Simulation summary

Sc-Pt-Ga compound ScPtGa [P-6m2, hexagonal] | DFT-PBEsol (remark: without LO-TO splitting) | top optical phonon 239 cm-1
Ti2CoIr3 [R-3m] | SevenNet-0 (machine-learned potential) (remark: without LO-TO splitting) | top optical phonon 358 cm-1
D019 WCo3, +3% (10-10) biaxial strain | CHGNet 0.3.0 (machine-learned potential) (remark: without LO-TO splitting) | top optical phonon 195 cm-1
Cu2HgGeS2Se2 [C2, monoclinic] | PET-OMat-S+D3(BJ) (machine-learned potential) (remark: without LO-TO splitting) | top optical phonon 353 cm-1
Ti-Fe compound Ti4Fe [I4/m, tetragonal], +1.6% (001) biaxial strain, out-of-plane dimension fixed | EAM (force field) (remark: without LO-TO splitting) | top optical phonon 280 cm-1
beta1-Ni3Si, shear strain of +4.5% between the [110] and [001] directions | MACE-MPA-0 (machine-learned potential) (remark: without LO-TO splitting) | top optical phonon 311 cm-1
Al2TaNbSe8 [Immm] | SevenNet-l3i5 (machine-learned potential) (remark: without LO-TO splitting) | top optical phonon 377 cm-1
strontium copper phosphide (SrCu2P) [I-4m2, tetragonal] | DFT-PBEsol (remark: without LO-TO splitting) | top optical phonon 338 cm-1
Na-Sr-Bi compound NaSrBi [F-43m, cubic] | PBEsol+D3 (remark: without LO-TO splitting) | top optical phonon 143 cm-1
δ-Ga2O3, under an applied pressure of 4.5 GPa | DFT-PBEsol (remark: without LO-TO splitting) | top optical phonon 715 cm-1; vs lab value: Ga2O3 (beta, monoclinic, C2/m) at ambient pressure: highest zone-centre phonon = 767.3 cm⁻¹ (293 K, polarized micro-Raman)
Ti-V-Sn compound Ti2VSn [Ama2, orthorhombic] | DFT-PBEsol (remark: without LO-TO splitting) | top optical phonon 304 cm-1
CsNS3 [R3m, rhombohedral] | DFT-PBEsol (remark: without LO-TO splitting) | top optical phonon 808 cm-1
CuIn2PSe2 [I-4m2, tetragonal] | PET-OMAD-S (machine-learned potential) (remark: without LO-TO splitting) | top optical phonon 308 cm-1
ZrTiO4 [C2], +3% biaxial strain in the (001) plane | DFT-PBEsol (remark: without LO-TO splitting) | top optical phonon 625 cm-1; vs lab value: unstrained ZrTiO4 (zirconium titanate, Zr/Ti disordered, Pbcn): highest zone-centre phonon = 790 cm⁻¹ (powder, Raman spectroscopy)
ZrTa3Cr8 [P-4m2] | DFT-PBEsol (remark: without LO-TO splitting) | top optical phonon 409 cm-1
Mn-Fe-Al compound MnFeAl2 [P4/mmm, tetragonal] | DFT-r2SCAN (remark: doubtful: it relaxed to a cell whose proportions differ from the given one's by over 8%; without LO-TO splitting) | top optical phonon 345 cm-1
rubidium gallium hydride (Rb2GaH5) [I4mm, tetragonal] | DFT-HSE06 (remark: without LO-TO splitting) | top optical phonon 1736 cm-1
La-Ir-Ni compound LaIrNi [Imma, orthorhombic] | MACE-MPA-0 (machine-learned potential) (remark: without LO-TO splitting) | top optical phonon 209 cm-1
barium silicide (BaSi2) [P4332, cubic], +1% uniaxial strain parallel to [001] | DFT-HSE06 (remark: without LO-TO splitting) | top optical phonon 365 cm-1; vs lab value: BaSi2 (orthorhombic, Pnma): highest zone-centre phonon = 486 cm⁻¹ (film, Raman microscopy)
silver gold selenide (Ag3AuSe2) [R32, rhombohedral], +2% [11-20] uniaxial strain, lateral dimensions fixed | PET-MAD-S 1.6 (machine-learned potential) (remark: without LO-TO splitting) | top optical phonon 200 cm-1
Cd3Be3S2Se4 [P3m1] | DFT-r2SCAN (remark: without LO-TO splitting) | top optical phonon 600 cm-1
phi-AgIn2, -2% (001) biaxial strain | DFT-r2SCAN (remark: without LO-TO splitting) | top optical phonon 161 cm-1
L12 VPd3 | PET-OMat-S (machine-learned potential) (remark: not the ground state; without LO-TO splitting) | top optical phonon 207 cm-1
ordered Sn0.875Si0.125 [R3m, rhombohedral] | DFT-PBEsol (remark: without LO-TO splitting) | top optical phonon 310 cm-1